Simulation summary

Task: estimate the r²SCAN result for Y4AsP2Se in P2/m (+1.5% biaxial strain in the (001) plane).
Answer: density of electronic states g(E) within roughly 0.2 eV on either side of the Fermi level 0.213 states/eV per atom, E_strain 5.375 meV per atom and average in-plane normal stress (+ tensile, − compressive) 2.391 GPa

Task: estimate the r²SCAN result for Cs2OsO2F4 in No. 12 (uniaxial [001] strain of +1.2%).
Answer: a-axis lattice constant 10.64 Å, cell parameter along the b axis 6.349 Å, c-axis lattice parameter 5.046 Å, crystallographic density Dx 5.496 g/cm³, avg. NN distance rNN 2.156 Å and distance from oxygen to the closest atom in its first coordination shell 1.737 Å

Task: estimate the HSE06 result for AgSnSb in Ima2.
Answer: calculated bandgap 0.00 eV

Q: What does PET-MAD-S 1.6 (machine-learned potential) give for Sr2PtCuAs2 in No. 187?
A: The shear modulus (VRH average) is 33.00 GPa, the E_Hill is 84.46 GPa, the C11 is 129.2 GPa, the C12 is 58.43 GPa, the C13 is 35.53 GPa and the C33 is 81.40 GPa.

Q: What does HSEsol give for BaCd2S3 in Immm?
A: The min. optical phonon freq. at Γ (imag. as negative) is -132.6 cm^-1.

Q: What does MS2 give for TaMo2 in No. 123?
A: The average volume per atom is 16.1 A^3/atom.

Task: estimate the r²SCAN+SOC result for ZrScFePd in No. 139.
Answer: density of electronic states g(E) within roughly 0.4 eV on either side of the Fermi level 0.679 states/eV per atom, highest spin magnetic moment among all atomic sites 1.753 μB and largest orbital moment magnitude on any atom 0.027 μB

Q: What does PBEsol give for Ba2F5 in Ibam?
A: The ΔHf is -3.31 eV/atom.

Q: What does r²SCAN give for LaPt4Pd in No. 216?
A: The ρ(300 K) is 26.9 μΩ cm.

Q: What does r²SCAN give for Cs2TlInBr4 in No. 10?
A: The average electron effective mass is 0.48 m₀.

Task: estimate the PBEsol result for InAl3AsSb3 in No. 160.
Answer: C13 30.49 GPa, C33 101.2 GPa, C44 25.01 GPa, Hill-averaged Poisson ratio 0.279, Vickers hardness predicted by an empirical model 4.256 GPa and polycrystalline P-wave velocity 4.470 km s⁻¹

Task: estimate the PET-OMat-S (machine-learned potential) result for NbMnRuIr in No. 216.
Answer: polycrystalline P-wave velocity 5.448 km s⁻¹, polycrystalline shear wave velocity 2.726 km s⁻¹ and Debye temperature from elastic constants 367.0 K

Q: What does GLLB-SC give for wurtzite InP in P63mc (-2.4% biaxial strain in the (11-20) plane)?
A: The calculated bandgap is 1.59 eV.
In the lab, InP (P63mc) shows a band gap of 1.42 eV (nanostructure, 300 K, photoluminescence).

Task: estimate the r²SCAN result for 21R-SiC in R3m (+2.4% uniaxial strain along [1-100]).
Answer: E_strain 8.968 meV per atom and axial stress under uniaxial loading (tensile positive) 11.50 GPa

Task: estimate the rigid-ion Morse (force field) result for Ca2SiO4 in Fddd.
Answer: min. optical phonon freq. at Γ (imag. as negative) 94.16 cm^-1

Task: estimate the LDA result for Ga3Al2As4Sb in Imm2.
Answer: calculated direct gap Eg,dir 0.377 eV

Task: estimate the PBEsol result for Bi4S3O4 in No. 38.
Answer: calculated bandgap 1.20 eV

Q: What does LDA give for K2PbBr4 in C2/m?
A: The ΔHf is -1.63 eV/atom.

Task: estimate the HSE03 result for FeIr4 in R-3m.
Answer: magnetization M 0.72 μ_B/atom

Task: estimate the PET-OMAD-S (machine-learned potential) result for HfTaZrSi6 in No. 3.
Answer: min. optical phonon freq. at Γ (imag. as negative) 96.87 cm^-1

Task: estimate the PBE0 result for Ca2SbBr in No. 166.
Answer: calculated direct gap Eg,dir 2.169 eV

Q: What does HSE12 give for Pt5SiP in P4/mmm?
A: The average volume per atom is 14.7 A^3/atom.

Task: estimate the PET-OMat-S+D3(BJ) (machine-learned potential) result for PbCl4 in No. 121 (pressure: 6 GPa).
Answer: average volume per atom 23.7 A^3/atom
When PbCl4 (C2/c) at ambient pressure is measured, the volume is 30.40 Å³/atom (150 K, diffraction).

Task: estimate the PBEsol result for Li2GeMoN4 in No. 82.
Answer: average electron effective mass 0.59 m₀

Q: What does PBEsol give for InGa3P3As in P3m1?
A: The min. optical phonon freq. at Γ (imag. as negative) is 49.26 cm^-1.

Q: What does HSE06 give for MgZn4S5 in No. 160?
A: The ΔHf is -1.09 eV/atom.

Q: What does r²SCAN give for TaSn in I4/mmm?
A: The density of electronic states g(E) within roughly 0.2 eV on either side of the Fermi level is 0.707 states/eV per atom, the Fermi velocity averaged over the Fermi surface is 3.942 10⁵ m/s, the isotropically averaged Drude plasma energy is 4.003 eV, the ωp (basal plane) is 4.507 eV, the intraband plasma frequency ωp (E ∥ c) is 2.729 eV and the orientation-averaged ρλ product is 14.73 10⁻¹⁶ Ω m².

Task: estimate the HSE06 result for MgCd5Te6 in No. 21 (shear strain of +1.5% between the [010] and [001] directions).
Answer: avg. NN distance rNN 2.822 Å, distance from cadmium to the closest atom in its first coordination shell 2.837 Å and longest Cd bond length in the first coordination shell 2.846 Å

Q: What does rev-vdW-DF2 give for ScCuPtSn in F-43m?
A: The ΔHf is -0.60 eV/atom.

Task: estimate the TASK result for ZnO2 in Pa-3.
Answer: calculated direct gap Eg,dir 3.831 eV

Task: estimate the PET-OMat-S (machine-learned potential) result for YNiCuZn in No. 160.
Answer: average volume per atom 17.1 A^3/atom

Q: What does r²SCAN give for FrCdCl3 in No. 221?
A: The min. optical phonon freq. at Γ (imag. as negative) is 49.96 cm^-1, the mean high-frequency relative permittivity is 3.281, the mean long-wavelength refractive index is 1.811 and the linear birefringence (e-ray index minus o-ray index) is 0.000.